formula; space group; system; observed; functional; remark; E_vac − E_VBM [eV]
zirconium(IV) silicate (ZrSiO₄); #141; (110)-oriented surface, 9.3 Å film; -; LDA; -; 8.10
CoAlO3; R-3; (0001) surface, 17.1 Å film; -; TPSS; -; 6.17
(001) rock-salt lead monosulfide surface; #225; 11.7 Å film; PbS (Fm-3m): ionisation energy = 5 eV (photoemission threshold); HSE06@PBE; -; 4.56
epsilon-gallium monoselenide; -; 2D sheet, 2 layers; GaSe (P-6m2): ionisation energy = 5.4 eV (ultraviolet photoemission in ultrahigh vacuum); r²SCAN+D3(BJ); -; 5.72
LuNbO4; P2/c; (001) surface, 10.4 Å film; -; r²SCAN+rVV10; -; 7.59
(112̄0) SnSi₅ surface; #156; 4.0 Å film, hydrogen-capped; -; r2SCAN; -; 5.23
(010) GeSc₂SeTe₃ surface; #44; 11.6 Å film; -; HSE06; -; 4.88
(110) zinc-blende boron monophosphide surface; #216; 11.2 Å film; -; PBEsol; -; 5.54
bismuth oxyselenide (Bi₂O₂Se); #139; (101)-oriented surface, 7.4 Å film; Bi2O2Se (I4/mmm): ionisation energy = 5.1 eV (n-type, valence band level); PBEsol; -; 4.76
Sn2GeSi; R3m; (11-20) surface, 8.7 Å film, hydrogen-capped; -; PBEsol; -; 4.60
NaLiNb2Br12; Pc; sheet, 2 layers; -; HSE06@PBE; doubtful; 7.35
PbBr2; Cmce; sheet, 1 layer; -; HSE06@PBE; -; 7.62
(100) GaAlN₂ surface; #31; 9.4 Å film; -; HSE06@PBE; -; 6.78
(0001) 1T-Li₂MnO₂ surface; -; 10.5 Å film; -; PBEsol; -; 1.68
GeSi3; R3m; (11-20) surface, 15.5 Å film, hydrogen-capped; -; PBEsol; -; 4.50
MgSiO3; C2/m; (100) surface, 12.6 Å film; -; PBE+D3(BJ); -; 7.70
(112̄0) In₂CS surface; #156; 3.8 Å film; -; PBEsol; -; 5.17
(010) LiC surface; #71; 21.7 Å film; -; PBEsol; -; 6.21
MgZn2Te3; P3m1; (11-20) surface, 8.7 Å film; -; SCAN; -; 5.62
(010) SnSiO₄ surface; #14; 4.6 Å film; -; PBEsol+D3; -; 7.92
(100) Na₄ZrCO₆ surface; #5; 4.7 Å film; -; PBE0@PBE; -; 5.78
(112̄0) InGaP₂ surface; #156; 8.1 Å film; -; PBEsol; -; 5.45
(100) GaPSe₄ surface; #82; 9.0 Å film; -; HSE06@PBE; -; 6.44
(112̄0) InGaPSb surface; #160; 6.4 Å film; -; PBEsol; -; 4.90
WSSe; -; neutral S vacancy in a sheet, 36-atom cell; -; PBE; doubtful; 5.01
In2Ga3As5; I-4m2; (100) surface, 4.1 Å film; -; PBE; -; 4.94
rhombohedral moly disulfide; -; 2D sheet, 5 layers; MoS2 (2H monolayer, P63/mmc): ionisation energy = 6.02 eV (monolayer, UPS); PBE+D3(BJ); doubtful; 5.29
(010) GeSiO₄ surface; #9; 8.9 Å film; -; PBE; -; 6.85
(101̄0) SnSi₅C₆ surface; #157; 4.8 Å film; -; PBE; -; 5.35
(112̄0) Cd₂PCl surface; #160; 4.3 Å film; -; r2SCAN; -; 5.85
neighborite (sodium magnesium trifluoride); -; (100)-oriented surface, 11.0 Å film; -; PBE0@PBE; -; 10.34
Al3P2As; I-4m2; (100) surface, 5.9 Å film; -; PBEsol; -; 5.52